DFT results

| crystal | space group | case | observed | functional | result |
|---|---|---|---|---|---|
| LaHfNO2 | Pmma, No. 51 | - | LaHfNO2 (Pnma): band gap = 3.35 eV | PBE0@PBE | theoretical energy gap 3.19 eV |
| KLaTiO4 | P4/nmm | +1% biaxial strain in the (001) plane | - | PBEsol | (001) out-of-plane strain -1.107 % |
| delta-MoN | P63mc | +2% biaxial strain in the (0001) plane, other dimensions held | - | PBE | density of electronic states g(E) within roughly 0.4 eV on either side of the Fermi level 0.396 states/eV per atom |
| CuSeO4 | Cmcm, No. 63 | uniaxial strain ∥ [100]: -1.5% | - | PBEsol | volume per atom 11.9 Å3/atom |